double perovskite barium zinc tungstate by hybrid DFT (HSE06) => V/N 13.4 Å^3/atom; vs experiment: volume 13.37 Å³/atom (diffraction)
delafossite CuGaO2 in R-3m by vdW-DF3-opt2 => formation energy per atom -1.46 eV per atom